WS2, sheet, -1.5% uniaxial strain in its plane, at right angles to a shortest lattice vector
functional: PBE
a-axis lattice constant: 3.208 Å
b-axis length: 5.638 Å
average nearest-neighbor distance ⟨dNN⟩: 2.427 Å
thickness between the outermost atoms: 3.500 Å
minimum first-shell coordination distance d_min of W: 2.405 Å
longest W–neighbour distance in the first coordination sphere: 2.759 Å

MnTe [Cmcm]
functional: PBEsol
remark: doubtful
density of states within about 0.4 eV of the Fermi energy: 0.579 states/eV per atom

ReSTe [F-43m]
functional: PBE
a-axis lattice constant: 10.18 Å
mass density: 8.703 g/cm3
average nearest-neighbor distance ⟨dNN⟩: 2.507 Å
expt.: a = 10.057 Å (diffraction)

ordered In0.5Ga0.5N [Cm], +1.5% uniaxial deformation along [010]
functional: PBE
direction-averaged hole mass mh (harmonic mean): 0.157 m0
strain energy Es: 1.805 meV per atom
uniaxial stress (tension positive): 2.854 GPa

HfS3 [P21/m], under biaxial strain of +3% in the (001) plane
functional: PBE+D3(BJ)
computed direct gap Eg,dir: 1.202 eV
expt.: HfS3 (monoclinic ZrSe3-type, P21/m): smallest direct gap 2.3 eV (nanostructure, UV-vis-NIR absorption)

ordered Ga0.75Al0.25Sb [Cm], under biaxial strain of -1.2% in the (001) plane
functional: MACE-MPA-0 (machine-learned potential)
volume: 29.4 Å³/atom

SnGeGaSb3Te8 [Pm], +2.4% uniaxial deformation along [010]
functional: LDA
density of states within about 0.4 eV of the Fermi energy: 0.426 states/eV per atom
uniaxial stress (tension positive): 1.026 GPa

Ni2Al5 [I4/mmm], +1.2% uniaxial deformation along [110]
functional: LDA
volume: 13.5 Å³/atom

BaAu5 [P6/mmm], +3% uniaxial deformation along [1-100]
functional: r2SCAN
a-axis lattice constant: 5.935 Å
mass density: 13.88 g/cm3
average nearest-neighbor distance ⟨dNN⟩: 2.904 Å
minimum first-shell coordination distance d_min of Au: 2.812 Å
longest Au–neighbour distance in the first coordination sphere: 2.968 Å
mean lateral strain ε_lat: -1.203 %
expt.: unstrained BaAu5 (CaZn5 type, P6/mmm): a = 5.69, c = 4.54 Å

zinc blende GaP
functional: HSEsol
computed energy band gap: 2.16 eV
expt.: band gap 2.26 eV (approximate)

zinc blende AlP
functional: LDA
remark: without LO-TO splitting
highest optical phonon frequency at Γ: 441 cm^-1
expt.: zone-centre TO phonon 54.5 meV (zincblende)

Ir2TlPb2 [P-3m1]
functional: PBE
density of states at the Fermi level: 0.318 states/eV per atom

Zr3Ti4N7 [R3m], +3% strain along [0001], no Poisson relaxation
functional: PBE
average nearest-neighbor distance ⟨dNN⟩: 2.209 Å
minimum first-shell coordination distance d_min of Zr: 2.286 Å
longest Zr–neighbour distance in the first coordination sphere: 2.293 Å

MgCdSe2 [I-42d]
functional: PBEsol
volume: 27.1 Å³/atom

Cs2PbSnCl6 [P4/m], -2% uniaxial strain along [110]
functional: PET-OMAD-S+D3(BJ) (machine-learned potential)
strain energy Es: 1.513 meV per atom
uniaxial stress (tension positive): -0.744 GPa

Sb2B3N5 [R3m]
functional: PBEsol
a-axis lattice constant: 2.838 Å
lattice constant c: 40.61 Å
mass density: 6.084 g/cm3
average nearest-neighbor distance ⟨dNN⟩: 1.723 Å
minimum first-shell coordination distance d_min of B: 1.500 Å
longest B–neighbour distance in the first coordination sphere: 1.716 Å

Cs2Ag2SiGeO6 [C2]
functional: PBE
electron effective mass m*: 0.42 m0

Ga3Al2As4Sb [R3m]
functional: PBEsol
volume: 24.0 Å³/atom

Mg4SiGe3N8 [P1]
functional: PBE
electron effective mass m*: 0.28 m0

LiInHf2O6 [Pmm2], P = 12 GPa
functional: HSE06@PBE
computed direct gap Eg,dir: 2.847 eV

NaH2OCl [Cmcm], P = 4.5 GPa
functional: PET-OMat-S (machine-learned potential)
volume: 12.4 Å³/atom

VW2MoS8 [P-6m2]
functional: PBE+D3(BJ)
mass density: 6.228 g/cm3
average nearest-neighbor distance ⟨dNN⟩: 2.388 Å
a-axis lattice constant: 3.149 Å
lattice constant c: 23.94 Å
mean bond length between the V site and its 6 nearest neighbours: 2.344 Å

LaGdV2O6 [P4/mmm], P = 4 GPa
functional: r2SCAN
remark: not the ground state; doubtful
density of states within about 0.2 eV of the Fermi energy: 0.814 states/eV per atom
spin polarization around the Fermi energy: 40.81 %

Hf2ZrSi3N8 [P1], under biaxial strain of -1% in the (010) plane
functional: MACE-MPA-0+D3(BJ) (machine-learned potential)
volume: 11.3 Å³/atom